Simulation summary

HSE06+D3 predicts that O₁₁Pb₂Se₂V₂ (space group P1̄) has an energy of formation of -1.55 eV per atom.
DFT (PBE) gives hcp yttrium (space group P6₃/mmc) a volume of 32.9 Å³ per atom. Experiment gives it a volume of 33.18 Å³/atom (diffraction).
r2SCAN0 predicts that chalcopyrite silver aluminium selenide (space group I4̄2d) has an energy of formation of -0.86 eV per atom.
BEEF-vdW predicts that hexagonal tantalum diboride has an isotropic shear modulus of 197 GPa, an isotropic Young's modulus of 487 GPa, an isotropic Poisson's ratio of 0.235, an elastic constant C11 of 597 GPa, an elastic constant C12 of 143 GPa and an elastic constant C13 of 210 GPa. Measurements on TaB2 (P6/mmm) find a shear modulus of 228 GPa (powder) and a Young's modulus of 550 GPa.
RPBE gives chalcostibite CuSbS2 (space group Pnma) (remark: of the electrons alone, at long wavelengths) a refractive index of 3.62 and a birefringence of 0.280.
DFT (PBEsol) gives orthorhombic praseodymium scandate an energy of formation of -3.56 eV per atom.
r2SCAN meta-GGA gives iron oxychloride (space group Pmmn) a volume of 16.9 Å³ per atom. Measurements on it find a volume of 16.47 Å³/atom (diffraction).
BLYP predicts that B₃CsGeO₇ (space group Pna2₁) has an energy of formation of -2.31 eV per atom.